{"compound": "pyrite-type SnO2", "method": "rigid-ion Morse (force field)", "atomic volume [Å³ per atom]": 11.1, "experimental value": "SnO2 (P42/mnm): volume 11.91 Å³/atom (diffraction)"}
{"compound": "CrCuOS", "space_group": "Pm, monoclinic", "system": "neutral chromium vacancy (V_{Cr}) (6-fold site), supercell size: 32 atoms", "method": "DFT (LDA)", "remark": "doubtful: the moment doesn't fit the electron count, so bands are partly filled on this k-mesh", "calculated maximum bandgap in the neighbourhood of the Fermi energy [eV]": 0.354, "calculated occupied-unoccupied gap [eV]": 0.000}